{"compound": "Ga₂La", "space_group": "P6/mmm", "expt.": "volume 23.72 Å³/atom (293 K, diffraction)", "method": "DFT-r2SCAN", "average volume per atom [Å3/atom]": 23.9}